{"formula": "GaInSc2O6", "sg": "R3, no. 146", "case": "+4.5% shear strain between [0001] and [11-20]", "xc": "DFT-PBEsol", "conduction-band effective mass [m_0]": 0.46}
{"formula": "Al2Zr5C3", "sg": "R-3m, no. 166", "xc": "DFT-PBEsol", "cell volume per atom [Å3/atom]": 16}
{"formula": "cubic scandium nitride", "xc": "DFT-HSE06", "calculated direct gap Eg,dir [eV]": 1.996, "observed": "smallest direct gap 2.1 eV (rock-salt)"}
{"formula": "CSi2O6", "sg": "C2, no. 5", "xc": "HSE06@PBE", "calculated direct gap Eg,dir [eV]": 8.634}
{"formula": "HfZr3Se8", "sg": "Pmm2", "xc": "DFT-PBEsol", "remark": "doubtful: the gap is so narrow that the bands may be inverted", "conduction-band effective mass [m_0]": 0.50}
{"formula": "Bi2ScSbTe6", "sg": "R3m, no. 160", "xc": "PBE+D3(BJ)", "cell length a [Å]": 4.268, "lattice constant c [Å]": 60.60, "crystal density [g cm⁻³]": 7.034, "nearest-neighbor distance averaged over all atoms [Å]": 3.010}
{"formula": "monoclinic LaTaO4", "sg": "P21/c", "xc": "r²SCAN+rVV10", "remark": "doubtful: it includes the strain energy of another functional's geometry", "E_form [eV/atom]": -3.6}
{"formula": "α-gallium phosphate", "case": "at 8 GPa", "xc": "HSEsol", "calculated E_gap [eV]": 7.0, "observed": "GaPO4 (P3121) at ambient pressure: band gap 7.1 eV"}
{"formula": "ZrTa2CN2", "sg": "Pm, no. 6", "case": "on the lattice of Ta2NbCN2", "xc": "DFT-PBE", "DOS near EF (about ±0.2 eV) [states/eV per atom]": 0.429}
{"formula": "SnTi2PbS6", "sg": "P4/mmm, no. 123", "xc": "PET-OMAD-S (machine-learned potential)", "E_form [eV/atom]": -0.8}
{"formula": "Sn3CGe2", "sg": "Cm, no. 8", "xc": "DFT-PBEsol", "Sn-site bond distance averaged over the first neighbor shell [Å]": 2.427}
{"formula": "NbCrN2", "sg": "R-3m, no. 166", "xc": "SevenNet-l3i5 (machine-learned potential)", "G_VRH [GPa]": 47.57, "Young's modulus (Voigt–Reuss–Hill average) [GPa]": 133.3, "C11 [GPa]": 319.1, "C12 [GPa]": 187.9, "C13 [GPa]": 190.5, "C33 [GPa]": 260.6}
{"formula": "VTiO4", "sg": "P-421m, no. 113", "case": "-2% uniaxial strain along [001]", "xc": "PET-OMat-S (machine-learned potential)", "cell volume per atom [Å3/atom]": 10}
{"formula": "Al2Ta5C3", "sg": "R-3m, no. 166", "xc": "DFT-PBE", "DOS near EF (about ±0.2 eV) [states/eV per atom]": 0.213}
{"formula": "PtHfSe4", "sg": "P2/m, no. 10", "xc": "r²SCAN+D3(BJ)", "directionally averaged hole effective mass (harmonic mean) [m_0]": 0.381}
{"formula": "CdZnSeTe", "sg": "Pmm2, no. 25", "case": "-1% uniaxial strain along [010]", "xc": "PBE+D4", "cell volume per atom [Å3/atom]": 29}